Computed values

* tetragonal Al3AgPr in I4mm, No. 107: PBEsol lattice parameter a 4.256 angstrom, c lattice constant 11.06 angstrom, theoretical density 5.466 g/cm³, average nearest-neighbour interatomic distance 2.653 angstrom
* Zn3MgO in Pm-3m: MACE-MPA-0 (machine-learned potential) (remark: without LO-TO splitting) top zone-centre optical mode 578 cm^-1
* tetragonal GaCrBr2F in P4/mmm, No. 123, ferromagnetic configuration: r2SCAN (remark: doubtful: it includes the strain energy of another functional's geometry) formation energy per atom -1.4 eV atom⁻¹
* trigonal GeSiC in P-3m1, No. 164, -1.2% isotropic strain within the (0001) plane: LDA calculated E_gap 0.0 eV
* tetragonal Cr2La2CSi2 in I4/mmm, No. 139: r²SCAN+rVV10 near-Fermi-level density of states (DOS, window half-width ≈ 0.2 eV) 0.692 states/eV per atom
* NaCl-type neptunium bismuthide: PBEsol+SOC maximum local spin moment 3.463 μ_B, max. abs. orbital moment on a single atom 4.159 μ_B [observed: ordered moment = 2.42 μB (for Np)]
* rhombohedral BiLuO2 in R-3m, No. 166, -0.75% uniaxial strain parallel to [0001]: r2SCAN ⟨ε⊥⟩ 0.180 %
* monoclinic GaMg2SbN4 in Pm, No. 6: BEEF-vdW energy relative to the ordered Pmn21 structure 63.84 meV per atom
* orthorhombic Nb3TeSe in Cmcm, No. 63: LDA (remark: doubtful) near-Fermi-level density of states (DOS, window half-width ≈ 0.2 eV) 0.501 states/eV per atom
* monoclinic C4H3N3 in Pc, No. 7: r²SCAN+D3(BJ) average volume per atom 10 Å³/atom [observed: volume = 10.74 Å³/atom (158 K, diffraction)]
* Mn4NiGa5 in P4/mmm, on the lattice of Mn4NiAl5: r2SCAN near-Fermi-level density of states (DOS, window half-width ≈ 0.2 eV) 0.498 states/eV per atom, DOS spin polarization near EF 1.55 %, maximum local spin moment 3.057 μ_B
* TaNb2Mo3 in P2/m, -1.5% biaxial strain in the (001) plane, other dimensions held: rMS-RPBEl near-Fermi-level density of states (DOS, window half-width ≈ 0.2 eV) 0.614 states/eV per atom
* orthorhombic CoFeB2 in Amm2, No. 38: PBEsol near-Fermi-level density of states (DOS, window half-width ≈ 0.2 eV) 0.683 states/eV per atom, average Fermi velocity 1.981 10⁵ m/s, DOS spin polarization near EF -29.87 %, maximum local spin moment 0.853 μ_B
* Hf4CN3 in C2/c: LAK near-Fermi-level density of states (DOS, window half-width ≈ 0.4 eV) 0.252 states/eV per atom
* orthorhombic RhAgGeS4 in Imma, No. 74: r2SCAN electron band mass 0.48 m0
* rhombohedral Pb2Ir3Sc2 in R3m, No. 160: r2SCAN formation energy per atom -0.5 eV atom⁻¹